Computed values

When ZrTiCo2Cu2In2 (space group P-4m2) (-1.6% biaxial strain in the (110) plane) is calculated with r2SCAN, the density of electronic states g(E) within roughly 0.2 eV on either side of the Fermi level is 0.884 states/eV per atom, the E_strain is 4.044 meV/atom and the mean biaxial stress (tension positive) is -2.553 GPa.
When SrOBr (space group C2/m) (at 3 GPa) is calculated with r2SCAN+D3(BJ), the cell length a is 6.058 Å, the cell parameter along the b axis is 5.254 Å, the lattice parameter c is 7.857 Å, the mass density is 4.875 g/cm^3, the average nearest-neighbor distance is 2.297 Å and the shortest bond length from Br to its first coordination sphere is 2.956 Å.
We ran r2SCAN0 on ordered In0.75Ga0.25Se0.75S0.25 (space group Cm) (at 2 GPa) and found that its computed band-gap energy is 2.19 eV.
When Sc2ZrTiAg8 (space group I4/mmm) is calculated with r2SCAN, the magnetic moment per atom is 0.12 Bohr magnetons per atom.
When Ba2LaFeO6 (space group Fm-3m) is calculated with LAK (remark: not the ground state; doubtful), the directionally averaged hole effective mass (harmonic mean) is 1.798 m_0.
When Mn2PtGe (space group P4/mmm) (ε_[100] = -3.6%, uniaxial) is calculated with HSE06, the density of electronic states g(E) within roughly 0.2 eV on either side of the Fermi level is 0.319 states/eV per atom, the spin polarisation in the vicinity of the Fermi level is -8.47 %, the highest spin magnetic moment among all atomic sites is 4.338 μB, the E_strain is 6.679 meV/atom and the uniaxial tensile stress (negative in compression) is -3.417 GPa.
When Sc3Ir2Ag (space group P4/mmm) is calculated with LDA, the formation energy is -0.86 eV atom⁻¹.
When wurtzite BeS (at 3 GPa) is calculated with r2SCAN, the cell length a is 3.403 Å, the lattice parameter c is 5.613 Å, the mass density is 2.423 g/cm^3, the average nearest-neighbor distance is 2.089 Å, the shortest bond length from S to its first coordination sphere is 2.089 Å and the distance from S to its farthest first-shell neighbor is 2.098 Å. As measured, BeS (cubic, F-43m) at ambient pressure has a density of 2.36 g/cm³ (298 K).
We ran rev-vdW-DF2 on cinnabar (HgS) (ε_[0001] = -0.75%, uniaxial) and found that its average volume per atom is 24.2 Å³ per atom. When unstrained HgS (P3221) is measured, the volume is 23.55 Å³/atom (diffraction).
We ran PBEsol on Ti3MoSi2 (space group Fmm2) and found that its lowest zone-center optical phonon frequency (negative if imaginary) is 163.5 1/cm.
We ran LDA on Hf2WGa3 (space group R-3m) and found that its average volume per atom is 16.4 Å³ per atom.
When Cs2KIrBr6 (space group Fm-3m) is calculated with PET-OMAD-S (machine-learned potential), the formation energy is -1.29 eV atom⁻¹.